- La3RhSn2 in Pnma: r²SCAN+rVV10 energy of formation -0.93 eV/atom
- HfN5Sc4 in R-3m: r²SCAN energy of formation -2.17 eV/atom
- ordered Sn0.125Si0.875 in P-43m: r²SCAN energy of formation 0.08 eV/atom
- zircon-type holmium orthophosphate: HSE06 energy of formation -3.20 eV/atom; vs expt.: formation enthalpy = -1972 kJ/mol (powder, 298.15 K, oxide-melt solution calorimetry)
- Rh4Ru in R-3m: r²SCAN energy of formation 0.01 eV/atom
- AsO4Rh in I4_1md: r²SCAN energy of formation -1.11 eV/atom
- Ba2Cu2O3 in C2/m: r²SCANh energy of formation -1.86 eV/atom
- C4Ga2SV6 in P3m1, ISPIN = 1: r²SCAN energy of formation -0.59 eV/atom
- Al2GaPd5 in Cmmm: r²SCAN energy of formation -0.76 eV/atom
- Pb8HfTi7O32 in Fmm2: HSE06 energy of formation -1.92 eV/atom
- Sn16O31S in Fmm2: r²SCANh energy of formation -1.77 eV/atom
- BaO5PdY2 in P4/mbm: r²SCAN energy of formation -2.96 eV/atom
- Cu2HgSiSeS3 in Cm: r²SCAN energy of formation -0.46 eV/atom
- AsCl4Cs10NS8 in Imm2: HSEsol energy of formation -1.14 eV/atom
- RuNbO4 in Cmmm: r²SCAN energy of formation -2.04 eV/atom
- CrN12Ta11 in R32, ISPIN = 1: r²SCAN energy of formation -1.24 eV/atom
- CaF6Mn2 in P-31m: r²SCAN+rVV10 energy of formation -3.32 eV/atom
- GaSi5Sn18Zr30 in R-3m: r²SCAN energy of formation -0.77 eV/atom
- Cd2Cl3Te in P2_1/c: r²SCAN+D4 energy of formation -1.09 eV/atom
- Al4ScV2 in I4/mmm: r²SCAN energy of formation -0.44 eV/atom
- Ga2S2Te in I4_1md: HSE06+D3 energy of formation -0.68 eV/atom
- Ge8Sb15SeZn8 in C2: HSEsol energy of formation -0.04 eV/atom
- tin sesquioxide in P2_1/c: r²SCAN energy of formation -1.67 eV/atom
- ordered Ba0.75Sr0.1875Ca0.0625TiO3 in I4mm: r²SCANh energy of formation -3.43 eV/atom